{"formula": "chalcopyrite MgSiP2", "case": "shear strain of +0.75% between the [100] and [001] directions", "xc": "r²SCAN", "frequency of the lowest Γ-point optical mode (negative values denote imaginary frequencies) [cm⁻¹]": 132.5, "direction-averaged optical dielectric constant": 7.716, "static refractive index n(0) averaged over directions": 2.778, "lab value": "unstrained MgSiP2 (I-42d): electronic permittivity = 7.423 (single crystal, in the basal plane, ellipsometry)"}